Relaxed structures from a DFT study of Li on C's site in Si2CN4 (Aea2)

They can include metastable forms and reference structures, such as a clean host or a free molecule. Learned potentials proposed many of the starting structures, and made any amorphous part.

A periodic cell (C11LiN48Si24, charge +2, net moment 1 μB), relaxed in HSE06 with forces of up to 0.16 eV/Å left:
84
Lattice="10.9346 0 0 5.4673 -6.963 -7.2743 5.4673 6.963 -7.2743" pbc="T T T"
C 16.372 0.072 -14.291
C 13.67 0.01 -11.867
C 19.133 0.01 -11.895
N 19.043 1.206 -11.908
N 13.872 -1.17 -11.848
N 19.219 -1.185 -11.836
N 13.467 1.194 -11.839
Si 7.728 -4.143 -9.689
Si 13.125 -4.106 -9.677
Si 15.863 -2.806 -9.72
Si 10.415 -2.737 -9.684
Si 16.943 2.762 -9.681
Si 11.452 2.885 -9.661
Si 8.693 4.149 -9.671
Si 14.213 4.199 -9.678
N 16.325 -1.216 -9.422
N 10.706 -1.098 -9.422
C 16.39 -0.017 -9.437
C 10.905 0.085 -9.416
N 16.451 1.181 -9.392
N 11.096 1.269 -9.352
N 17.108 -3.789 -8.937
N 11.637 -3.688 -8.919
N 8.913 -3.165 -8.915
N 14.377 -3.165 -8.933
N 7.524 3.11 -8.931
N 12.976 3.276 -8.926
N 10.233 3.892 -8.94
N 15.78 3.857 -8.949
Si 11.486 -4.092 -7.255
Si 6.111 -3.693 -7.283
Si 14.181 -2.763 -7.273
Si 13.123 2.866 -7.265
Si 10.387 4.221 -7.253
Si 8.798 -2.774 -7.245
Si 7.685 2.804 -7.243
Si 15.866 4.075 -7.239
C 13.688 0.054 -7.058
N 11.09 -5.706 -7.001
N 8.3 -1.198 -6.966
N 13.909 -1.126 -7.025
C 8.17 -0.003 -6.981
N 13.475 1.232 -7.041
N 10.707 5.852 -6.985
N 8.016 1.181 -6.935
N 5.283 5.85 -6.88
N 7.56 -3.779 -6.488
N 12.999 -3.734 -6.505
N 15.707 -3.161 -6.48
N 10.293 -3.097 -6.484
N 6.172 3.199 -6.488
N 11.622 3.249 -6.519
N 8.882 3.801 -6.512
N 14.363 3.804 -6.499
Si 11.472 2.834 -4.864
Si 7.678 -4.14 -4.783
Si 13.157 -4.142 -4.841
Si 4.935 -2.775 -4.774
Si 10.431 -2.809 -4.799
Si 5.988 2.844 -4.803
Si 8.726 4.158 -4.838
Si 14.19 4.175 -4.817
N 11.113 1.166 -4.718
N 5.314 -1.155 -4.575
C 5.442 0.04 -4.588
C 10.967 -0.007 -4.596
N 5.564 1.23 -4.556
N 10.843 -1.196 -4.346
N 6.159 -3.75 -4.069
N 11.638 -3.812 -4.073
N 3.416 -3.153 -4.072
N 8.904 -3.162 -4.068
N 7.51 3.2 -4.078
N 12.984 3.16 -4.082
N 4.779 3.841 -4.079
N 10.241 3.755 -4.092
Li 11.25 -1.153 -2.265
N 2.577 -1.228 -2.165
N 8.596 -1.099 -2.152
C 2.659 -0.014 -2.183
C 8.244 0.055 -2.161
N 2.629 1.179 -2.158
N 7.946 1.21 -2.12
N 11.042 -0.245 -0.323

A periodic cell (C11LiN48Si24, charge +1), relaxed in HSE06 with forces of up to 0.11 eV/Å left:
84
Lattice="10.9346 0 0 5.4673 -6.963 -7.2743 5.4673 6.963 -7.2743" pbc="T T T"
C 16.371 0.078 -14.281
C 19.13 0.032 -11.883
N 19.035 1.225 -11.925
N 13.881 -1.189 -11.845
N 19.215 -1.163 -11.792
C 13.671 -0.01 -11.819
N 13.46 1.17 -11.739
Si 7.7 -4.153 -9.679
Si 13.111 -4.088 -9.663
Si 15.908 -2.864 -9.663
Si 10.378 -2.731 -9.655
Si 16.942 2.771 -9.667
Si 11.469 2.891 -9.652
Si 8.709 4.147 -9.673
Si 14.221 4.205 -9.682
N 16.354 -1.234 -9.422
N 10.691 -1.089 -9.404
C 16.411 -0.035 -9.432
C 10.895 0.093 -9.393
N 16.461 1.172 -9.396
N 11.092 1.277 -9.325
N 17.089 -3.917 -8.934
N 11.616 -3.677 -8.913
N 8.871 -3.156 -8.904
N 14.378 -3.175 -8.923
N 7.534 3.113 -8.925
N 13 3.274 -8.915
N 10.247 3.894 -8.931
N 15.797 3.91 -8.947
Si 5.986 -4.358 -7.25
Si 11.451 -4.065 -7.245
Si 8.679 -2.824 -7.221
Si 14.233 -2.793 -7.25
Si 7.676 2.818 -7.231
Si 13.174 2.88 -7.249
Si 10.406 4.215 -7.244
Si 15.895 4.256 -7.241
N 11.084 -5.699 -6.994
N 13.992 -1.122 -7.025
C 8.09 -0.016 -6.955
C 13.769 0.06 -7.037
N 13.554 1.245 -7.005
N 10.714 5.855 -6.974
N 8.244 -1.208 -6.934
N 7.921 1.174 -6.918
N 5.285 6.123 -6.888
N 7.511 -3.898 -6.497
N 12.959 -3.684 -6.495
N 15.719 -3.308 -6.498
N 10.229 -3.102 -6.482
N 6.182 3.326 -6.482
N 11.657 3.26 -6.513
N 8.913 3.77 -6.492
N 14.388 3.891 -6.503
Si 11.486 2.839 -4.858
Si 7.67 -4.171 -4.797
Si 13.154 -4.111 -4.84
Si 4.955 -2.814 -4.843
Si 10.412 -2.807 -4.804
Si 5.975 2.868 -4.816
Si 8.743 4.136 -4.815
Si 14.19 4.199 -4.806
N 5.319 -1.161 -4.668
C 5.441 0.035 -4.679
N 5.554 1.233 -4.651
N 11.13 1.164 -4.742
C 10.963 -0.006 -4.607
N 10.821 -1.189 -4.346
N 11.633 -3.793 -4.066
N 6.169 -3.748 -4.056
N 8.895 -3.173 -4.069
N 3.432 -3.144 -4.075
N 7.5 3.194 -4.07
N 12.993 3.172 -4.083
N 10.253 3.735 -4.064
N 4.77 3.849 -4.057
N 2.593 -1.232 -2.153
N 8.561 -1.094 -2.153
Li 11.24 -1.045 -2.244
C 2.7 -0.019 -2.194
C 8.216 0.062 -2.16
N 2.703 1.173 -2.195
N 7.92 1.218 -2.115
N 11.046 0.007 -0.393

A periodic cell (C11LiN48Si24, charge +1), relaxed in HSE06:
84
Lattice="10.9346 0 0 5.4673 -6.963 -7.2743 5.4673 6.963 -7.2743" pbc="T T T"
C 16.375 0.083 -14.289
C 19.131 0.02 -11.892
N 19.022 1.213 -11.914
N 13.876 -1.165 -11.841
N 19.231 -1.174 -11.822
C 13.668 0.016 -11.836
N 13.459 1.196 -11.778
Si 7.698 -4.13 -9.669
Si 13.128 -4.09 -9.661
Si 15.901 -2.842 -9.668
Si 10.396 -2.733 -9.665
Si 16.946 2.768 -9.679
Si 11.458 2.893 -9.663
Si 8.704 4.157 -9.675
Si 14.21 4.199 -9.683
N 16.323 -1.214 -9.429
N 10.702 -1.091 -9.421
C 16.399 -0.02 -9.436
C 10.901 0.091 -9.413
N 16.468 1.183 -9.392
N 11.093 1.275 -9.349
N 17.105 -3.84 -8.923
N 11.63 -3.68 -8.915
N 8.893 -3.15 -8.908
N 14.382 -3.167 -8.918
N 7.524 3.134 -8.921
N 12.982 3.276 -8.918
N 10.237 3.89 -8.93
N 15.778 3.869 -8.95
Si 13.123 2.867 -7.255
Si 6.001 -4.205 -7.223
Si 11.474 -4.068 -7.246
Si 8.729 -2.793 -7.228
Si 14.223 -2.771 -7.249
Si 7.686 2.819 -7.233
Si 15.863 4.103 -7.236
Si 10.39 4.227 -7.245
N 11.094 -5.696 -6.996
N 8.332 -1.176 -6.951
N 13.9 -1.122 -7.033
C 8.168 0.01 -6.97
C 13.69 0.057 -7.049
N 13.485 1.24 -7.017
N 10.715 5.861 -6.987
N 7.996 1.196 -6.928
N 5.279 5.889 -6.9
N 7.535 -3.796 -6.489
N 12.984 -3.708 -6.498
N 15.728 -3.164 -6.493
N 10.266 -3.094 -6.486
N 6.173 3.23 -6.479
N 11.623 3.26 -6.505
N 8.891 3.806 -6.496
N 14.357 3.822 -6.494
Si 7.67 -4.138 -4.808
Si 13.16 -4.121 -4.84
Si 4.945 -2.78 -4.821
Si 10.418 -2.806 -4.806
Si 11.476 2.848 -4.847
Si 5.989 2.858 -4.796
Si 8.738 4.164 -4.816
Si 14.189 4.18 -4.807
N 11.121 1.173 -4.72
N 5.298 -1.143 -4.564
C 5.439 0.047 -4.592
C 10.961 0.001 -4.598
N 5.571 1.24 -4.569
N 10.828 -1.187 -4.351
N 11.639 -3.79 -4.07
N 6.165 -3.732 -4.062
N 3.428 -3.152 -4.07
N 8.901 -3.165 -4.067
N 7.51 3.211 -4.065
N 12.987 3.173 -4.075
N 4.777 3.849 -4.066
N 10.245 3.755 -4.066
Li 11.298 -1.169 -2.298
N 2.602 -1.217 -2.166
N 8.548 -1.104 -2.155
C 2.691 -0.002 -2.193
C 8.223 0.058 -2.163
N 2.671 1.189 -2.179
N 7.94 1.217 -2.123
N 11.035 -0.274 -0.426

A periodic cell (C11LiN48Si24, net moment 1 μB), relaxed in HSE06:
84
Lattice="10.9346 0 0 5.4673 -6.963 -7.2743 5.4673 6.963 -7.2743" pbc="T T T"
C 16.387 0.01 -14.297
N 13.69 -1.21 -12.211
C 13.604 -0.039 -11.914
C 19.153 0.096 -11.855
N 18.995 1.283 -11.907
N 19.311 -1.089 -11.742
N 13.495 1.124 -11.653
Si 7.638 -4.193 -9.739
Si 13.115 -4.109 -9.68
Si 15.896 -2.854 -9.658
Si 10.342 -2.815 -9.656
Si 16.875 2.861 -9.669
Si 8.719 4.141 -9.657
Si 14.191 4.203 -9.704
Si 11.488 2.81 -9.649
C 16.396 -0.001 -9.46
N 16.442 1.207 -9.454
N 10.655 -1.174 -9.362
N 16.347 -1.209 -9.431
C 10.892 0.003 -9.38
N 11.127 1.181 -9.344
N 7.499 3.129 -8.95
N 17.038 -3.989 -8.941
N 11.594 -3.759 -8.932
N 8.828 -3.253 -8.921
N 14.343 -3.128 -8.943
N 13.014 3.206 -8.927
N 10.253 3.791 -8.942
N 15.735 3.966 -8.941
Si 5.924 -4.616 -7.274
Si 11.437 -4.115 -7.256
Si 14.237 -2.809 -7.252
Si 7.612 2.776 -7.265
Si 10.418 4.136 -7.268
Si 15.934 4.599 -7.294
Si 8.597 -2.934 -7.243
Si 13.251 2.911 -7.245
N 16.188 6.327 -7.224
N 5.996 -6.469 -7.139
Li 7.373 6.111 -7.066
N 11.171 -5.779 -7.002
N 8.154 -1.295 -6.98
N 14.06 -1.118 -6.996
C 7.994 -0.1 -7.018
C 13.851 0.073 -7
N 7.814 1.095 -7.014
N 13.66 1.265 -6.96
N 10.641 5.802 -6.997
N 7.452 -4.051 -6.521
N 12.919 -3.648 -6.498
N 15.688 -3.454 -6.507
N 10.156 -3.215 -6.518
N 11.689 3.236 -6.527
N 6.165 3.42 -6.521
N 8.919 3.662 -6.528
N 14.405 4.022 -6.534
Si 4.956 -2.863 -4.878
Si 10.356 -2.8 -4.858
Si 5.951 2.878 -4.884
Si 11.465 2.857 -4.864
Si 8.71 4.102 -4.87
Si 7.647 -4.221 -4.809
Si 13.117 -4.052 -4.831
N 5.372 -1.199 -4.777
C 5.478 0.003 -4.777
Si 14.196 4.259 -4.835
N 10.685 -1.147 -4.665
C 10.899 0.034 -4.671
N 5.586 1.206 -4.749
N 11.112 1.215 -4.637
N 6.145 -3.817 -4.059
N 11.596 -3.725 -4.076
N 8.858 -3.202 -4.099
N 3.414 -3.082 -4.079
N 7.475 3.19 -4.088
N 12.962 3.258 -4.11
N 4.749 3.814 -4.066
N 10.225 3.805 -4.088
N 2.651 1.123 -2.428
N 8.237 -1.148 -2.277
C 2.729 -0.043 -2.199
C 8.155 0.045 -2.214
N 8.053 1.238 -2.117
N 2.801 -1.221 -1.888

A periodic cell (C11LiN48Si24, charge -1), relaxed in HSE06 with forces of up to 0.11 eV/Å left:
84
Lattice="10.9346 0 0 5.4673 -6.963 -7.2743 5.4673 6.963 -7.2743" pbc="T T T"
C 16.388 0.011 -14.298
N 13.71 -1.196 -12.181
C 13.615 -0.025 -11.896
C 19.157 0.091 -11.852
N 18.978 1.276 -11.896
N 19.321 -1.093 -11.738
N 13.518 1.14 -11.629
Si 7.628 -4.173 -9.733
Si 13.114 -4.113 -9.681
Si 15.9 -2.86 -9.652
Si 10.343 -2.819 -9.661
Si 11.486 2.814 -9.652
Si 16.871 2.876 -9.659
Si 8.721 4.152 -9.662
Si 14.196 4.191 -9.695
C 16.394 0.005 -9.462
N 16.474 1.21 -9.455
N 10.675 -1.177 -9.376
N 16.312 -1.201 -9.434
C 10.894 0.003 -9.394
N 11.11 1.184 -9.355
N 7.501 3.15 -8.951
N 17.042 -3.964 -8.94
N 11.594 -3.76 -8.93
N 8.831 -3.238 -8.92
N 14.342 -3.14 -8.943
N 13.007 3.197 -8.924
N 10.25 3.791 -8.94
N 15.722 3.944 -8.934
Si 5.936 -4.697 -7.259
Si 11.436 -4.11 -7.253
Si 7.602 2.799 -7.264
Si 10.417 4.132 -7.266
Si 15.945 4.677 -7.286
Si 8.594 -2.925 -7.24
Si 14.25 -2.825 -7.249
Si 13.249 2.905 -7.24
N 16.285 6.264 -7.234
Li 7.285 6.244 -7.078
N 5.919 -6.356 -7.014
N 11.152 -5.774 -7.004
N 8.169 -1.277 -6.986
N 14.041 -1.132 -7.001
C 8.014 -0.082 -7.029
C 13.833 0.058 -7.005
N 7.843 1.114 -7.031
N 13.638 1.249 -6.966
N 10.665 5.798 -6.996
N 7.463 -4.028 -6.516
N 12.921 -3.66 -6.497
N 15.694 -3.445 -6.511
N 10.161 -3.201 -6.517
N 11.678 3.223 -6.526
N 6.158 3.403 -6.525
N 8.918 3.675 -6.526
N 14.394 4.001 -6.536
Si 4.955 -2.869 -4.891
Si 10.353 -2.798 -4.851
Si 5.954 2.88 -4.896
Si 11.465 2.863 -4.857
Si 8.707 4.113 -4.868
Si 7.643 -4.219 -4.816
Si 13.116 -4.056 -4.828
N 5.36 -1.2 -4.764
C 5.48 0.001 -4.771
Si 14.202 4.253 -4.85
N 10.684 -1.144 -4.659
C 10.9 0.037 -4.66
N 5.602 1.202 -4.746
N 11.113 1.218 -4.627
N 6.146 -3.806 -4.056
N 11.596 -3.723 -4.075
N 8.855 -3.197 -4.098
N 3.415 -3.088 -4.08
N 7.475 3.195 -4.087
N 12.961 3.269 -4.11
N 4.747 3.799 -4.066
N 10.221 3.808 -4.088
N 2.665 1.147 -2.443
N 8.222 -1.159 -2.277
C 2.748 -0.021 -2.22
C 8.146 0.034 -2.216
N 8.034 1.228 -2.13
N 2.841 -1.198 -1.922

A periodic cell (C11LiN48Si24, charge -2, net moment 1 μB), relaxed in HSE06 with forces of up to 0.10 eV/Å left:
84
Lattice="10.9346 0 0 5.4673 -6.963 -7.2743 5.4673 6.963 -7.2743" pbc="T T T"
C 16.419 0.057 -14.33
Li 20.932 -0.097 -13.971
N 13.85 -1.11 -11.873
C 13.695 0.081 -11.921
N 13.554 1.269 -11.908
N 18.939 1.201 -11.83
C 19.172 0.027 -11.607
N 19.401 -1.121 -11.376
Si 7.768 -3.967 -9.782
Si 11.449 2.848 -9.766
Si 13.21 -4.14 -9.71
Si 10.504 -2.772 -9.73
Si 15.939 -2.743 -9.707
N 10.892 1.245 -9.699
Si 16.955 2.921 -9.679
Si 14.178 4.112 -9.67
Si 8.769 4.259 -9.725
C 10.928 0.048 -9.607
N 10.959 -1.146 -9.481
C 16.417 0.09 -9.461
N 16.145 -1.077 -9.439
N 16.679 1.261 -9.438
N 17.217 -3.619 -8.978
N 14.443 -3.203 -8.959
N 12.972 3.067 -8.982
N 7.537 3.325 -8.959
N 10.279 3.856 -8.973
N 11.711 -3.744 -8.94
N 9.003 -3.089 -8.947
N 15.691 3.798 -8.91
N 12.652 0.794 -7.405
Si 6.089 -4.109 -7.304
Si 11.513 -4.097 -7.268
Si 14.256 -2.86 -7.282
Si 8.83 -2.702 -7.29
Si 13.046 2.472 -7.324
Si 7.705 2.941 -7.291
Si 10.465 4.191 -7.292
C 13.257 -0.225 -7.216
Si 15.579 3.763 -7.151
C 8.328 0.128 -7.107
N 8.176 1.315 -7.122
N 5.644 -5.666 -6.965
N 11.034 -5.708 -7.028
N 13.837 -1.252 -6.991
N 8.492 -1.06 -7.048
N 10.858 5.826 -7.036
N 7.604 -3.636 -6.552
N 15.777 -3.121 -6.551
N 11.648 3.204 -6.552
N 13.041 -3.832 -6.517
N 10.338 -3.072 -6.515
N 14.451 2.68 -6.477
N 6.214 3.22 -6.521
N 8.933 3.897 -6.538
N 14.978 5.133 -6.4
Si 14.38 4.306 -5.025
Si 7.711 -4.058 -4.897
Si 4.966 -2.761 -4.888
Si 6.08 2.85 -4.851
Si 11.568 2.946 -4.856
Si 8.787 4.228 -4.854
Si 13.172 -4.143 -4.822
Si 10.445 -2.715 -4.83
N 5.266 -1.124 -4.624
N 10.774 -1.068 -4.572
C 5.555 0.039 -4.625
C 10.99 0.117 -4.582
N 5.866 1.192 -4.563
N 11.202 1.297 -4.538
N 13.06 3.38 -4.162
N 6.211 -3.673 -4.132
N 11.665 -3.679 -4.082
N 3.462 -3.139 -4.112
N 8.933 -3.127 -4.095
N 7.603 3.228 -4.101
N 4.853 3.748 -4.079
N 10.311 3.893 -4.119
C 2.81 0.138 -2.283
N 2.654 1.325 -2.301
N 8.246 -1.221 -2.196
N 2.971 -1.057 -2.223
C 8.16 -0.026 -2.219
N 8.061 1.173 -2.191

A periodic cell (C11LiN48Si24, charge -3), relaxed in HSE06 with forces of up to 0.22 eV/Å left:
84
Lattice="10.9346 0 0 5.4673 -6.963 -7.2743 5.4673 6.963 -7.2743" pbc="T T T"
C 16.402 -0.001 -14.35
Li 10.932 -0.003 -13.47
N 13.875 -1.179 -11.81
N 18.934 1.178 -11.812
C 13.718 0.013 -11.69
C 19.088 -0.015 -11.688
N 19.236 -1.188 -11.506
N 13.568 1.187 -11.511
Si 7.744 -4.022 -9.78
Si 10.467 -2.819 -9.769
Si 11.403 2.818 -9.771
Si 14.123 4.024 -9.784
Si 13.161 -4.214 -9.733
Si 15.911 -2.852 -9.689
Si 16.894 2.852 -9.688
Si 8.709 4.215 -9.735
N 11.005 -1.201 -9.603
C 10.935 -0.001 -9.618
N 10.866 1.2 -9.603
N 16.182 -1.181 -9.42
C 16.401 0.001 -9.443
N 16.62 1.183 -9.413
N 11.661 -3.807 -8.966
N 14.39 -3.272 -8.972
N 8.963 -3.085 -8.97
N 12.907 3.085 -8.974
N 7.481 3.273 -8.973
N 10.208 3.803 -8.968
N 15.646 3.787 -8.95
N 17.156 -3.786 -8.944
Si 11.466 -4.152 -7.289
Si 14.208 -2.927 -7.297
Si 8.87 -2.579 -7.321
N 8.99 -0.875 -7.335
N 12.88 0.877 -7.339
Si 13 2.581 -7.323
Si 7.66 2.929 -7.297
Si 10.403 4.15 -7.292
Si 6.218 -4.003 -7.2
C 13.338 -0.218 -7.197
C 8.532 0.22 -7.197
Si 15.653 4.001 -7.205
N 10.983 -5.765 -7.05
N 10.887 5.764 -7.057
N 13.76 -1.326 -7.021
N 8.11 1.328 -7.023
N 15.709 -3.187 -6.562
N 6.159 3.186 -6.562
N 12.998 -3.904 -6.537
N 7.537 -3.123 -6.49
N 10.318 -3.131 -6.538
N 11.552 3.13 -6.539
N 14.333 3.125 -6.491
N 8.872 3.905 -6.539
N 6.533 -5.38 -6.312
N 15.331 5.374 -6.315
Si 7.454 -4.359 -5.128
Si 14.413 4.358 -5.125
Si 4.903 -2.81 -4.891
Si 6.033 2.813 -4.889
Si 13.108 -4.178 -4.834
Si 10.329 -2.841 -4.834
Si 11.54 2.844 -4.834
Si 8.761 4.176 -4.837
C 5.468 0.002 -4.669
N 10.697 -1.179 -4.565
N 5.143 -1.149 -4.647
C 10.936 0.001 -4.589
N 5.793 1.154 -4.637
N 11.175 1.181 -4.561
N 8.847 -3.301 -4.156
N 13.021 3.302 -4.152
N 11.598 -3.775 -4.097
N 6.126 -3.7 -4.111
N 3.378 -3.16 -4.128
N 7.557 3.161 -4.126
N 4.808 3.701 -4.109
N 10.269 3.774 -4.097
N 8.211 -1.285 -2.293
C 8.128 -0.093 -2.268
C 2.807 0.094 -2.267
N 2.72 1.285 -2.298
N 2.904 -1.108 -2.195
N 8.035 1.11 -2.2

A periodic cell (C11LiN48Si24, charge +3), relaxed in DD-RSH-CAM:
84
Lattice="10.9346 0 0 5.4673 -6.963 -7.2743 5.4673 6.963 -7.2743" pbc="T T T"
N 11.052 -0.065 -14.303
C 16.443 -0.015 -14.34
N 19.067 1.134 -12.157
C 19.214 -0.052 -11.993
N 13.497 1.152 -12
N 13.843 -1.205 -11.861
N 19.377 -1.223 -11.925
C 13.679 -0.027 -11.938
Si 7.726 -4.175 -9.675
Si 13.191 -4.157 -9.654
Si 10.451 -2.814 -9.69
Si 15.883 -2.793 -9.72
Si 11.471 2.802 -9.683
Si 17.005 2.769 -9.718
Si 8.746 4.142 -9.679
Si 14.212 4.131 -9.691
N 10.773 -1.181 -9.479
N 16.264 -1.184 -9.461
C 10.972 -0.007 -9.478
C 16.448 -0.01 -9.475
N 11.167 1.169 -9.439
N 16.635 1.166 -9.43
N 11.675 -3.769 -8.934
N 17.14 -3.716 -8.929
N 8.954 -3.224 -8.928
N 14.406 -3.173 -8.927
N 7.529 3.182 -8.923
N 12.972 3.232 -8.922
N 15.727 3.683 -8.922
N 10.248 3.759 -8.927
Si 11.49 -4.15 -7.279
Si 6.12 -3.729 -7.28
Si 8.84 -2.798 -7.274
Si 14.207 -2.776 -7.277
Si 7.742 2.776 -7.271
Si 13.063 2.784 -7.274
Si 15.796 3.555 -7.281
Si 10.39 4.142 -7.261
N 5.775 -5.971 -7.054
C 8.289 -0.011 -7.065
C 13.65 -0.003 -7.056
N 13.472 1.173 -7.076
Li 13.416 -5.855 -7.023
N 11.354 -5.831 -7.045
N 8.5 -1.182 -7.039
N 13.842 -1.177 -6.992
N 8.069 1.156 -7.047
N 10.686 5.803 -7.043
N 13.039 -3.818 -6.544
N 7.567 -3.7 -6.487
N 10.293 -3.239 -6.487
N 15.715 -3.179 -6.479
N 6.212 3.107 -6.462
N 11.621 3.216 -6.488
N 14.358 3.679 -6.488
N 8.899 3.762 -6.496
Si 13.19 -4.163 -4.85
Si 7.714 -4.164 -4.817
Si 4.967 -2.831 -4.78
Si 10.453 -2.836 -4.824
Si 6.047 2.754 -4.755
Si 11.478 2.785 -4.825
Si 8.751 4.128 -4.825
Si 14.233 4.079 -4.8
N 5.322 -1.211 -4.57
N 10.805 -1.212 -4.59
C 5.497 -0.036 -4.571
C 10.974 -0.031 -4.626
N 11.141 1.149 -4.616
N 5.672 1.142 -4.529
N 6.199 -3.799 -4.081
N 11.686 -3.814 -4.098
N 3.463 -3.242 -4.067
N 8.947 -3.229 -4.063
N 7.562 3.132 -4.054
N 12.995 3.16 -4.065
N 4.813 3.74 -4.079
N 10.262 3.751 -4.084
N 2.912 -1.19 -2.211
N 8.509 -1.157 -2.21
C 2.716 -0.017 -2.188
C 8.302 0.007 -2.136
N 2.498 1.155 -2.102
N 8.117 1.186 -1.918

A periodic cell (C11LiN48Si24, charge +2, net moment 1 μB), relaxed in DD-RSH-CAM with forces of up to 0.15 eV/Å left:
84
Lattice="10.9346 0 0 5.4673 -6.963 -7.2743 5.4673 6.963 -7.2743" pbc="T T T"
C 16.386 0.055 -14.314
N 13.448 1.209 -11.963
N 19.282 -1.186 -11.9
N 13.879 -1.135 -11.855
C 13.664 0.035 -11.925
C 19.131 -0.004 -11.908
N 18.974 1.178 -11.875
Si 7.716 -4.117 -9.666
Si 13.139 -4.115 -9.67
Si 10.43 -2.762 -9.679
Si 15.84 -2.777 -9.707
Si 16.945 2.786 -9.672
Si 11.451 2.864 -9.66
Si 8.701 4.156 -9.662
Si 14.194 4.183 -9.663
N 10.732 -1.121 -9.461
C 10.925 0.056 -9.47
N 16.219 -1.169 -9.421
C 16.371 0.012 -9.442
N 11.115 1.232 -9.432
N 16.52 1.192 -9.402
N 11.654 -3.705 -8.905
N 17.119 -3.692 -8.912
N 8.934 -3.179 -8.899
N 14.379 -3.185 -8.907
N 7.499 3.183 -8.902
N 12.961 3.262 -8.908
N 10.221 3.84 -8.92
N 15.753 3.834 -8.931
N 16.516 6.578 -7.648
Si 6.116 -3.585 -7.269
Si 14.164 -2.772 -7.254
Si 13.096 2.835 -7.251
Si 11.496 -4.116 -7.243
Si 8.836 -2.745 -7.245
Si 7.693 2.826 -7.234
Si 15.844 4.016 -7.22
Si 10.387 4.211 -7.245
C 13.626 0.026 -7.065
N 13.407 1.194 -7.054
N 11.12 -5.733 -7.012
N 8.427 -1.143 -7.016
N 13.841 -1.147 -7.032
C 8.251 0.037 -7.031
N 8.066 1.207 -6.996
N 10.71 5.846 -7.029
N 5.273 5.774 -6.88
N 12.998 -3.753 -6.481
N 7.552 -3.66 -6.471
N 10.3 -3.13 -6.466
N 15.699 -3.12 -6.458
N 6.177 3.172 -6.476
N 11.612 3.251 -6.489
N 14.35 3.735 -6.476
N 8.885 3.813 -6.492
Si 13.156 -4.157 -4.819
Si 7.676 -4.112 -4.791
Si 4.925 -2.768 -4.75
Si 10.431 -2.804 -4.791
Si 6.002 2.832 -4.794
Si 11.46 2.845 -4.835
Si 8.719 4.187 -4.826
Si 14.192 4.152 -4.808
N 11.109 1.176 -4.669
C 5.455 0.034 -4.562
C 10.951 0.008 -4.584
N 5.252 -1.142 -4.535
N 5.654 1.205 -4.543
N 10.816 -1.179 -4.37
N 11.65 -3.771 -4.054
N 6.173 -3.717 -4.055
N 7.503 3.237 -4.058
N 12.964 3.191 -4.053
N 4.77 3.79 -4.062
N 10.225 3.765 -4.072
N 3.425 -3.188 -4.049
N 8.914 -3.175 -4.05
Li 11.276 -1.188 -2.286
N 2.661 -1.193 -2.207
N 8.543 -1.119 -2.156
C 2.661 0.012 -2.195
C 8.239 0.041 -2.186
N 7.984 1.2 -2.175
N 2.545 1.193 -2.146

A periodic cell (C11LiN48Si24, charge +1), relaxed in DD-RSH-CAM with forces of up to 0.22 eV/Å left:
84
Lattice="10.9346 0 0 5.4673 -6.963 -7.2743 5.4673 6.963 -7.2743" pbc="T T T"
C 16.383 0.066 -14.31
N 13.892 -1.16 -11.86
C 13.669 0.01 -11.864
C 19.13 0.025 -11.898
N 18.977 1.206 -11.909
N 19.275 -1.158 -11.846
N 13.448 1.182 -11.824
Si 7.688 -4.123 -9.662
Si 13.124 -4.093 -9.655
Si 15.894 -2.833 -9.654
Si 10.395 -2.75 -9.654
Si 16.947 2.789 -9.665
Si 11.466 2.876 -9.653
Si 8.712 4.152 -9.667
Si 14.204 4.198 -9.673
N 16.278 -1.19 -9.439
N 10.7 -1.103 -9.439
C 16.394 -0.006 -9.445
C 10.916 0.069 -9.435
N 11.128 1.243 -9.385
N 16.503 1.188 -9.406
N 17.102 -3.823 -8.908
N 11.631 -3.687 -8.897
N 8.896 -3.167 -8.896
N 14.381 -3.186 -8.903
N 7.513 3.167 -8.9
N 12.984 3.273 -8.899
N 10.233 3.846 -8.911
N 15.773 3.884 -8.93
Si 5.989 -4.267 -7.232
Si 11.463 -4.081 -7.231
Si 8.711 -2.806 -7.223
Si 14.219 -2.789 -7.237
Si 7.687 2.824 -7.223
Si 13.141 2.858 -7.239
Si 10.4 4.209 -7.237
Si 15.873 4.156 -7.225
C 13.714 0.045 -7.05
N 11.119 -5.723 -7.015
N 8.351 -1.17 -6.973
N 13.929 -1.128 -7.036
C 8.156 0.006 -6.993
N 7.962 1.183 -6.964
N 13.499 1.221 -7.024
N 10.708 5.854 -7.021
N 5.275 6.023 -6.89
N 7.505 -3.797 -6.479
N 12.966 -3.7 -6.478
N 15.71 -3.238 -6.479
N 10.238 -3.131 -6.466
N 6.184 3.28 -6.472
N 11.641 3.26 -6.487
N 8.909 3.781 -6.477
N 14.375 3.826 -6.486
Si 7.666 -4.142 -4.802
Si 13.153 -4.119 -4.825
Si 4.949 -2.798 -4.822
Si 10.415 -2.805 -4.796
Si 5.99 2.856 -4.801
Si 11.475 2.851 -4.832
Si 8.739 4.162 -4.807
Si 14.197 4.183 -4.801
N 11.139 1.173 -4.697
N 5.273 -1.145 -4.625
C 5.45 0.035 -4.648
C 10.96 0.009 -4.598
N 5.62 1.217 -4.63
N 10.805 -1.173 -4.372
N 3.44 -3.174 -4.057
N 8.905 -3.182 -4.052
N 7.498 3.229 -4.052
N 12.978 3.203 -4.062
N 11.644 -3.764 -4.049
N 6.175 -3.722 -4.044
N 4.765 3.808 -4.046
N 10.242 3.752 -4.049
Li 11.258 -1.115 -2.267
N 2.647 -1.206 -2.181
N 8.545 -1.101 -2.166
C 2.687 0.003 -2.204
C 8.223 0.055 -2.184
N 2.621 1.185 -2.192
N 7.944 1.207 -2.16
N 11.026 -0.123 -0.381
